Calculated properties

- LaZnGe<sub>2</sub> (lanthanum zinc germanide) (Cmcm, no. 63): HSE06 hybrid DFT calculated energy gap 0.0 eV
- V<sub>5</sub>Se<sub>4</sub> (vanadium selenide) (I4/m, no. 87), Si<sub>V</sub> defect (12-fold site), 6.67% Si-doped: r2SCAN+D3(BJ) density of states N(E) averaged over approximately E<sub>F</sub> ± 0.4 eV 0.559 states/eV per atom
- Fr<sub>2</sub>Cs<sub>2</sub>CuBr<sub>3</sub> (francium cesium copper bromide) (Cmmm, no. 65): MS1 ΔE<sub>mix</sub> vs. Cmmm Fr<sub>4</sub>CuBr<sub>3</sub> and Cmmm Cs<sub>4</sub>CuBr<sub>3</sub> -0.776 meV per atom
- Sc4C3 (I-43d), Sb substituting for C, 1 in 12: MACE-MPA-0 (machine-learned potential) ΔE<sub>sub</sub> 1.4 eV
- FePt<sub>2</sub>Ni<sub>9</sub> intermetallic (P4/mmm, no. 123), Ag<sub>Pt</sub> defect, site fraction 1/8: r2SCAN meta-GGA ΔE<sub>sub</sub> 1.2 eV
- cinnabar-type mercury selenide: HISS calculated maximum bandgap in the neighbourhood of the Fermi energy 1.808 eV, calculated E<sub>LUMO</sub> − E<sub>HOMO</sub> 1.808 eV [lab value: HgSe (F-43m): band gap 0.0 eV (zero-gap material)]
- ScV<sub>2</sub>B<sub>6</sub> (scandium vanadium boride) (P6/mmm, no. 191), (10-10)-oriented surface, film 4.5 angstroms in thickness: MVS density of states N(E) averaged over approximately E<sub>F</sub> ± 0.2 eV 0.531 states/eV per atom
- HfTaFe<sub>4</sub> intermetallic (F-43m, no. 216), V<sub>Ta</sub><sup>0</sup> defect, 24 atoms/cell: optB86b-vdW density of states N(E) averaged over approximately E<sub>F</sub> ± 0.4 eV 1.007 states/eV per atom, spin polarization near the Fermi level -7.57 %, highest spin moment of any atom 1.860 μB
- Cu2HfS3 (C2/m), (110) surface, 7.2 Å film: PET-MAD-S 1.6+D3(BJ) (machine-learned potential) specific surface energy 0.8 J/m²
- Ti<sub>4</sub>PdS<sub>8</sub> (titanium palladium sulfide) (C2/m, no. 12): r2SCAN meta-GGA density of states N(E) averaged over approximately E<sub>F</sub> ± 0.4 eV 0.335 states/eV per atom
- hexagonal Mn<sub>3</sub>Ge (P6<sub>3</sub>/mmc, no. 194): HSE06 hybrid DFT magnetic moment per atom 3.2 μB/atom [lab value: Mn3Ge (D0_22, I4/mmm): saturation moment per atom 0.23 μB (298 K, composition Mn3.4Ge)]
- InAt3 (C2/m), sheet, 1 layer: r2SCAN+SOC E<sub>vac</sub> − E<sub>CBM</sub> 4.0 eV
- Y<sub>3</sub>IrNi<sub>2</sub>Al<sub>3</sub> intermetallic (P-62m, no. 189): OFR2 calculated energy gap 0.0 eV
- orthorhombic antiperovskite Sr<sub>3</sub>SiO(001) surface, film 14.1 angstroms in thickness: HSE06 hybrid DFT calculated energy gap 0.4 eV [lab value: Sr3SiO (Pnma): optical gap 0.84 eV (from a Tauc plot for a direct gap, at room temperature, by diffuse reflectance, on a pressed powder)]
- Al (P4132), (001) surface, 6.9 Å film: DFT-LDA WF 4.3 eV [lab value: Al (fcc, Fm-3m): work function 4.41 eV ((001) face)]
- γ-GaSe (R3m), Re substituting for Ga (site 1 of 2), 1 in 14: DFT-LDA calculated maximum bandgap in the neighbourhood of the Fermi energy 0.386 eV, calculated E<sub>LUMO</sub> − E<sub>HOMO</sub> 0.386 eV [lab value: undoped GaSe (R3m): band gap 2.0 eV]
- Li<sub>2</sub>TlAlSe<sub>4</sub> (lithium thallium aluminum selenide) (I-4, no. 82), V<sub>Li</sub><sup>0</sup> defect (site 2 of 2), 32 atoms/cell: r2SCAN+D4 total magnetization of the cell 1 μB, highest spin moment of any atom 0.139 μB
- AgAsO3 (C2/m): MACE-MPA-0 (machine-learned potential) average volume per atom 13 Å^3/atom [lab value: AgAsO3 (Pca21): volume 13.57 Å³/atom (diffraction)]
- Bi4Ge3O12 (I-43d), Ta substituting for Bi, 1 in 8: N12 (remark: doubtful: the moment doesn't fit the electron count, so bands are partly filled on this k-mesh) total magnetization of the cell 0.522 μB, highest spin moment of any atom 0.071 μB
- ordered AlAs<sub>0.5</sub>Sb<sub>0.5</sub> (Pm, no. 6), Al<sub>i</sub><sup>0</sup> defect, 24-atom cell, μ<sub>i</sub> = μ<sub>i</sub>(pure element): WC (remark: doubtful: it includes the strain energy of another functional's geometry) defect formation enthalpy ΔH<sub>f</sub> 2.2 eV
- Co<sub>2</sub>PdNi<sub>5</sub> intermetallic (R3m, no. 160): PET-OMat-S (machine-learned potential) (remark: without LO-TO splitting) maximum zone-center phonon frequency (no LO-TO splitting) 292 cm-1
- Ir<sub>2</sub>Co intermetallic (C2/m, no. 12), (100)-oriented surface, film 4.7 angstroms in thickness: BLYP (remark: doubtful) WF 4.6 eV
- Ca<sub>4</sub>MgAu intermetallic (F-43m, no. 216), Li<sub>Mg</sub> defect, site fraction 1/4: r2SCAN meta-GGA density of states N(E) averaged over approximately E<sub>F</sub> ± 0.4 eV 0.859 states/eV per atom
- GaAlNSb (Cc, no. 9), V<sub>Sb</sub><sup>0</sup> defect, 40-atom cell, μ<sub>i</sub> = μ<sub>i</sub>(pure element): HSE06 hybrid DFT (remark: doubtful: it includes the strain energy of another functional's geometry) defect formation enthalpy ΔH<sub>f</sub> 2.4 eV